According to SOGGA, the (11-20) face of NaCd4As3 (space group R-3m, rhombohedral) (6.7 Å film) has an E_vac − EF of 4.50 eV.
According to HISS, the (100) surface of Y3Ge2 (space group P4/mbm) (11.3 Å film) has a computed E_gap of 0.00 eV.
At the OFR2 level, Co substituting for Mg in AlB2-type MgB2 (space group P6/mmm) (1 in 8) shows a substitutional energy of 0.55 eV.
According to r2SCAN meta-GGA, SrCa2Cr3Ni3P6 (space group F222) has a volume of 16.4 A^3/atom.
At the optPBE-vdW level, Zr_Sc in ScNi2P2 (space group P-3m1, trigonal) (1 in 6) (remark: doubtful: it includes the strain energy of another functional's geometry) shows a substitutional energy of -0.03 eV.
According to GGA-PBEsol, the (110) surface of Sc3CoIn2 (space group P4/mmm) (6.7 Å film) has a surface energy of 1.33 J/m^2.
According to DFT-LDA, V_Al^{0} in a sheet of copper aluminum ditelluride (CuAlTe2) (36-atom cell) has a computed max. energy gap near EF of 0.789 eV and a computed gap between the highest occupied and lowest unoccupied levels of 0.000 eV.
At the MACE-MPA-0+D3(BJ) (machine-learned potential) level, Cs2Au4AsP (space group Amm2, orthorhombic) shows a bulk modulus B0 of 24 GPa.
According to GGA-PBEsol, Pb_In (12-fold site) in Rh5In6 (space group Immm, orthorhombic) (16.7% Pb) has an electronic density of states near the Fermi level (within about 0.4 eV) of 0.488 states/eV per atom.
According to OFR2, Mg3ZnAl (space group C2/m, monoclinic) (remark: doubtful: it includes the strain energy of another functional's geometry) has a formation energy per atom of 0.02 eV per atom.
According to HSE06 hybrid DFT, Ti_Hf^{0} in HfTiAl2 (space group P4/mmm, tetragonal) (32-atom cell, from the pure elements) (remark: doubtful: it includes the strain energy of another functional's geometry) has a ΔEf of -0.07 eV.
According to optB88-vdW, the (010) face of lithium aluminum selenide (LiAlSe2) (space group Pna21, orthorhombic) (12.4 Å film) (remark: doubtful: it includes the strain energy of another functional's geometry) has a surface energy of 0.64 J/m^2.
At the HISS level, the (110) face of Ta2W2VC5 (space group I4/mmm, tetragonal) (6.5 Å film) (remark: doubtful: it includes the strain energy of another functional's geometry) shows a surface energy of 1.48 J/m^2.
According to HSE06 hybrid DFT, a (110) film of TaNiGa (about 12 Å thick, with Sn for the outermost Ga) has an E_vac − EF of 4.14 eV.
According to GGA-PBEsol, the (010) face of Ag6ZnGa5 (space group C2/m, monoclinic) (4.4 Å film) (remark: doubtful) has an electronic density of states near the Fermi level (within about 0.2 eV) of 0.616 states/eV per atom.
At the HSE06 hybrid DFT level, BaSrRhGe (space group R3m) shows an electronic density of states near the Fermi level (within about 0.2 eV) of 0.847 states/eV per atom.
At the vdW-DF3-opt2 level, LaRh2P2 (space group P4/nmm, tetragonal) (remark: doubtful: it includes the strain energy of another functional's geometry) shows a formation energy per atom of -1.16 eV per atom.
At the HSE06 hybrid DFT level, a (010) film of CdNiF4 (about 10 Å thick ({110} on the underlying tetragonal axes)) shows an electron affinity χ of 4.50 eV.
According to PET-MAD-S 1.6 (machine-learned potential), Ti4TaRu3Al2 (space group P4mm, tetragonal) (remark: doubtful: it relaxed to a cell whose proportions differ from the given one's by over 8%) has a lowest zone-center optical phonon frequency (negative if imaginary) of 62.08 cm-1.
At the r2SCAN meta-GGA level, the (11-20) face of HgIn4P4S (space group R3m, rhombohedral) (4.2 Å film) shows a surface energy of 0.45 J/m^2.
At the r2SCAN meta-GGA level, In4GaAlSb6 (space group C2, monoclinic) shows an electronic density of states near the Fermi level (within about 0.4 eV) of 0.377 states/eV per atom.
According to LC-ωPBE, CdHgGeTe4 (space group C2, monoclinic) has a computed E_gap of 5.92 eV.
At the r2SCAN+D4 level, a neutral Zn vacancy (site 4 of 4) in Zn2SSe (space group Pmc21) (32-atom cell, from the pure elements) shows a ΔEf of 4.11 eV.
According to PET-MAD-S 1.6+D3(BJ) (machine-learned potential), InAl2N3 (space group Pmn21) has a formation energy per atom of -1.11 eV per atom.
At the GGA-PBEsol level, BaZnPb (space group Cmcm, orthorhombic) shows a volume of 31.7 A^3/atom. Measurements on BaZnPb (P63/mmc) find a volume of 32.34 Å³/atom (diffraction).
According to r2SCAN meta-GGA, Mn_Sc in LaSc2In3 (space group P4/mmm, tetragonal) (1 in 8) has an electronic density of states near the Fermi level (within about 0.4 eV) of 0.639 states/eV per atom, a spin polarization near EF of 6.89 %, a M_tot per cell of 5.52 μ_B and a maximum local spin moment of 4.229 μ_B.
At the AM05+U level, Cl_S (4-fold site) in Ba2Cu3VS6 (space group C2/c, monoclinic) (1 in 12) shows a M_tot per cell of 1 μ_B and a maximum local spin moment of 1.200 μ_B.
At the GFN1-xTB (tight binding) level, Cl substituting for S (site 2 of 4) in TaNbW2S8 (space group P-6m2) (1 in 24) shows an electronic density of states near the Fermi level (within about 0.4 eV) of 0.489 states/eV per atom.
At the vdW-DF level, Pd_Hf^{0} in Hf2VPd9 (space group P4/mmm, tetragonal) (24-atom cell, from the pure elements) (remark: doubtful: it includes the strain energy of another functional's geometry) shows a ΔEf of 2.51 eV.
According to DD-r2SCANH, SrBiVO5 (space group P-1, triclinic) has a computed max. energy gap near EF of 5.178 eV and a computed gap between the highest occupied and lowest unoccupied levels of 5.178 eV.
At the r2SCAN+rVV10 level, In_Ti (site 2 of 2) in ZnPbTi4N2 (space group P-6m2, hexagonal) (1 in 16) shows an electronic density of states near the Fermi level (within about 0.4 eV) of 0.527 states/eV per atom.
According to vdW-DF-cx, Pd_Br^{0} (site 2 of 2) in Ba4PtPdBr2 (space group P2/m, monoclinic) (32-atom cell) has an electronic density of states near the Fermi level (within about 0.4 eV) of 0.482 states/eV per atom.